First-principles data

ilmenite-type lithium metaniobate / r²SCANh / average volume per atom: 11.1 Å³/atom [experiment: volume = 11.26 Å³/atom (diffraction)]
Ag2ZnSnTe4 (I-4) / DFT (r2SCAN) / largest eigenvalue of κ_lat (r2SCAN, phonon BTE, T = 300 K): 1.70 W m-1 K-1
Sr2LaBiO6 (P21/c) / r²SCAN+rVV10 / largest eigenvalue of κ_lat (r2SCAN, phonon BTE, T = 300 K): 2.25 W m-1 K-1
Pd5CuIn2 (041) surface (#55) / DFT (r2SCAN) / E_vac − EF: 4.63 eV
HfO2 (hafnium(IV) oxide) (#60) / r²SCAN+rVV10 / average volume per atom: 12.2 Å³/atom [experiment: HfO2 (P21/c): volume = 11.53 Å³/atom (diffraction)]
half-Heusler NdPdBi / DFT (r2SCAN) / aa component of the lattice thermal conductivity tensor at 300 K (BTE with r2SCAN force constants): 4.74 W m-1 K-1 / κ_lat,b (300 K, BTE, r2SCAN): 4.74 W m-1 K-1 / lattice thermal conductivity along the c axis at 300 K (BTE, r2SCAN): 4.74 W m-1 K-1 / phonon MFP at 50% of cumulative κL at 300 K from the Boltzmann transport equation with r2SCAN: 28.0 nm / isotope-pure κph at T = 300 K, averaged over directions (BTE, r2SCAN): 4.80 W m-1 K-1 / four-phonon scattering rate of heat-carrying phonons normalized to their total rate at 300 K (Boltzmann equation, r2SCAN functional): 9.7 %
Mn2Co4GaGe (#166) / r²SCAN+DMFT at 600 K with a fixed double counting, paramagnetic, with an assumed rate for phonons / ρ_DMFT(600 K): 190.9 μΩ-cm / S(600 K) from paramagnetic DMFT: -9 μV K⁻¹
Lu2Sn2O7 (Fd-3m), temperature: 300 / hybrid DFT (HSE06) / lattice thermal cond. κ_latt ∥ c (T = 300 K, HSE06, Boltzmann eq.): 2.32 W m-1 K-1